Simulation summary

a hybrid's calculation of manganese's light (HSE06 ΔSCF on r2SCAN+U's structure, scaled to measurement) run on cubic Lu2O12Si3Sr3 (space group Ia-3d, No. 230) finished: emission energy Eem of Mn²⁺ = 1.77 eV
HSE06 hybrid DFT run on hexagonal Ge2MoN4 (space group P-6m2, No. 187), carriers: electrons finished: HSE06 electron effective mass along the lightest direction = 0.32 m₀, assured HSE06 electron DOS effective mass = 0.81 m₀, electron complexity factor (HSE06) = 2.2, assured electron Fermi-surface complexity factor Nv*K* at the HSE06 level = 2.2, HSE06 minimum direct CB1–CB2 splitting near the CBM = 0.07 eV, HSE06 minimum same-k energy spacing from the lowest conduction band to the next near the conduction band minimum (up to 5 eV) = 0.07 eV
r2SCAN meta-GGA run on orthorhombic Ca3Zn4 (space group Immm, No. 71) finished: modulus of rigidity (G) = 13 GPa, elastic modulus (E) = 36 GPa
r2SCANh run on La8Ga16O35Te (space group Cm) finished: net spin moment = 0.00 μB/atom
r2SCAN+U run on monoclinic Ni5O12Ta3 (space group Cc, No. 9) finished: volume per atom = 10.7 Å^3/atom
r2SCAN, without spin-orbit coupling, over all directions run on orthorhombic CdSSeZn (space group P222_1, No. 17) finished: effective mass of electrons = 0.15 m₀
r2SCAN meta-GGA run on orthorhombic Ge3PSi4Zr4 (space group Amm2, No. 38) finished: modulus of rigidity (G) = 69 GPa, elastic modulus (E) = 174 GPa
r2SCANh run on triclinic Mg23N16Pb (space group P1, No. 1) finished: volume per atom = 12.5 Å^3/atom